Calculated properties

Task: estimate the r2SCAN result for GaZnInO4 [R3m] (remark: without LO-TO splitting).
Answer: highest optical phonon frequency at Γ 648 cm^-1

Q: What does r2SCAN give for HfZr2TiO8 [I-42m] (-2% biaxial strain in the (110) plane) (remark: without LO-TO splitting)?
A: The highest optical phonon frequency at Γ is 758 cm^-1.

Task: estimate the PBE+D3(BJ) result for 6H-CdI$_{2}$ [No. 164] (biaxially strained by -3% in the (0001) plane) (remark: without LO-TO splitting).
Answer: highest optical phonon frequency at Γ 158 cm^-1

Q: What does PBE give for AgCl [P63mc] (remark: without LO-TO splitting)?
A: The highest optical phonon frequency at Γ is 190 cm^-1.
When AgCl (Fm-3m) is measured, the highest zone-centre phonon is 119 cm⁻¹ (25 K, far-infrared reflection).